[PBEsol+SOC] Ni2SSe (P-4m2), keeping the Pt2SSe lattice (remark: doubtful): net magnetization = 0.04 μB/atom
[DFT (PBEsol)] Co2Pt2Rh3 (R3m), on the lattice of Co2Pt2Cu3: mean distance to the closest neighbouring atom = 2.530 Å, mean distance between the rhodium site and the 12 closest atoms = 2.607 Å
[AM05] wurtzite ZnTe (P63mc), -2% uniaxial strain along [11-20]: harmonic mean of the directional hole effective masses = 0.231 m0, strain energy = 2.429 meV/atom, axial stress under uniaxial loading (tensile positive) = -1.377 GPa [lab value: unstrained ZnTe (zincblende, F-43m): hole mass = 0.68 m_e (300 K)]
[Stillinger-Weber (force field)] 8H-zinc monosulfide (P6_3mc), input structure in space group P63mc: volume per atom = 19.7 A^3/atom [lab value: volume = 19.71 Å³/atom (8-layer polytype, diffraction)]
[hybrid DFT (HSE06)] SrPbGe2O6 (Fm-3m), ε_[111] = +1.5%, uniaxial: calculated Eg = 1.15 eV
[PET-MAD-S 1.6 (machine-learned potential)] In7AlSb8 (Amm2): volume per atom = 34.2 A^3/atom
[hybrid DFT (HSE06)] CoIn2SiO6 (R3): calculated Eg = 3.01 eV
[hybrid DFT (HSE06)] Ag2Se3 (Immm): volume per atom = 22.6 A^3/atom
[DFT (r2SCAN)] Y4C3 (I-43d), at 3 GPa: volume per atom = 16.9 A^3/atom
[DFT (PBEsol)] Cd2Sn3O8 (C2/m): electron band mass = 0.21 m0
[r2SCAN+D3(BJ)] TaWSSe3 (P-3m1), at 2 GPa: relative volume change = -3.826 %
[PET-OMAD-S (machine-learned potential)] Sn5SSe3Te (I4mm): formation energy = -0.39 eV atom⁻¹
[BEEF-vdW] RaNiCl6 (R-3m), on the lattice of RaPdCl6: isotropic shear modulus μ (Hill approximation) = 4.71 GPa, E_VRH = 12.57 GPa, elastic tensor component C11 = 13.10 GPa, elastic tensor component C12 = 7.23 GPa, elastic tensor component C13 = 10.59 GPa
[hybrid DFT (HSE06)] In3Al2Sb3As2 (Cm): calculated Eg = 0.81 eV
[PET-OMat-S (machine-learned potential)] Mg4CrSTe4 (I-4) (remark: doubtful: it relaxed to a cell whose proportions differ from the given one's by over 8%): volume per atom = 31.2 A^3/atom
[r2SCAN+D3(BJ)-ATM] C2N2O6S2 (C2/c) (remark: doubtful): harmonic mean of the directional hole effective masses = 7.021 m0